Calculated properties

Q: What does PET-OMat-S (machine-learned potential) give for GaAl₃N₃Sb (Amm2)?
A: The formation enthalpy is -0.4 eV/atom.

Task: estimate the MACE-MPA-0 (machine-learned potential) result for SbInS₃ (R3c).
Answer: formation enthalpy -0.3 eV/atom

Task: estimate the WC result for TaCu₅ (P6̄2m).
Answer: near-Fermi-level density of states (DOS, window half-width ≈ 0.2 eV) 0.430 states/eV per atom

Experiment gives unstrained ScVO4 (I41/a) a highest zone-centre phonon of 826.1 cm⁻¹ (powder, Raman).
Task: estimate the DFT (r2SCAN) result for scheelite-type ScVO4 (I41/a) (+1% biaxial strain in the (110) plane) (remark: without LO-TO splitting).
Answer: highest Γ-point phonon frequency 844 cm^-1

Task: estimate the GAM result for AlInGa₂P₃As (Cm).
Answer: volume 23 Å^3/atom

Task: estimate the vdW-DF result for ReMo₂S₄SeTe (Cm) (remark: doubtful: it includes the strain energy of another functional's geometry).
Answer: energy of mixing ΔE_mix (reference states: Mo₃S₄SeTe and Re₃S₄SeTe, both in space group Cm) 23.62 meV/atom

Q: What does hybrid DFT (HSE06) give for Ba₃B₂Sn₃O₁₂ (P6̄2m)?
A: The calculated E_g^dir is 4.413 eV.

Q: What does PET-MAD-S 1.6+D3(BJ) (machine-learned potential) give for PbHg₃Te₄ (P4̄3m) (remark: without LO-TO splitting)?
A: The highest Γ-point phonon frequency is 126 cm^-1.

Q: What does r2SCAN+rVV10 give for NbCo (Pmma)?
A: The near-Fermi-level density of states (DOS, window half-width ≈ 0.4 eV) is 0.997 states/eV per atom.

Task: estimate the hybrid DFT (HSE06) result for Ca₂Rh₃P (R3̄m).
Answer: formation enthalpy -0.9 eV/atom

Task: estimate the mBEEF result for Y₃PdGa₂ (P4/mmm).
Answer: volume 22 Å^3/atom

Q: What does MACE-MPA-0 (machine-learned potential) give for Li₂Ca₂BrCl₅ (P1)?
A: The formation enthalpy is -2.2 eV/atom.

Task: estimate the MACE-MPA-0 (machine-learned potential) result for KCsAl2Si2 (P4mm).
Answer: formation enthalpy -0.1 eV/atom

Task: estimate the OFR2 result for niobium gallium carbide (Nb₂GaC) (R3m).
Answer: volume 14 Å^3/atom

Q: What does HSE12s give for Ti₆TaMoGe₄ (C2/m)?
A: The near-Fermi-level density of states (DOS, window half-width ≈ 0.4 eV) is 0.588 states/eV per atom.

Task: estimate the HSE12 result for Rh₃PtAl₄ (Pmmm) (at 6 GPa).
Answer: volume 13 Å^3/atom